Formula & Symmetry & System & Method & Result & experimental value \\
\hline
ReNbSe$_{4}$ & P-6m2, No. 187 & - & PBE+D3(BJ) & volume per atom 20 Å³/atom & - \\
PdRuSi$_{4}$ & R-3m, No. 166 & -0.5% (0001) biaxial strain & PBE & lattice strain perpendicular to the (0001) planes 0.559 % & - \\
TaScP$_{2}$ & P-3m1, No. 164 & +3% (0001) biaxial strain, out-of-plane dimension fixed & PBEsol & mean nearest-neighbour distance 2.576 angstrom; minimum first-shell distance around Sc 2.615 angstrom; d$_{max}$ from Sc to its first coordination shell 2.741 angstrom & - \\
Ge$_{4}$SSe$_{2}$Te & Pm, No. 6 & +2% (001) biaxial strain, out-of-plane dimension fixed & GW (G0W0@PBE) & theoretical smallest direct gap 1.067 eV & - \\
TiZrBa$_{2}$O$_{6}$ & I4mm, No. 107 & lattice fixed to that of Pb$_{2}$ZrTiO$_{6}$ & mBJ & theoretical band-gap energy 3.4 eV & unstrained TiZrBa2O6 (alloy, Pm-3m): band gap = 3.3 eV (diffuse reflectance) \\
Ca3P2 & P-3m1 & - & PBEsol & ΔH$_{f}$ -1.1 eV per atom & Ca3P2 (phase not stated): formation enthalpy = -1.049 eV/atom (298 K) \\
AlInCdSe$_{4}$ & - & isolated sheet & TPSS & ionization energy 5.0 eV & - \\
Al4AsSb3 & R3m & - & PET-OMat-S (machine-learned potential) & G$_{H}$ 29.70 GPa; modulus of elasticity (Hill average) 74.85 GPa; elastic constant C$_{11}$ 95.91 GPa; elastic constant C$_{12}$ 32.72 GPa; elastic constant C$_{13}$ 26.16 GPa; elastic constant C$_{33}$ 106.5 GPa & - \\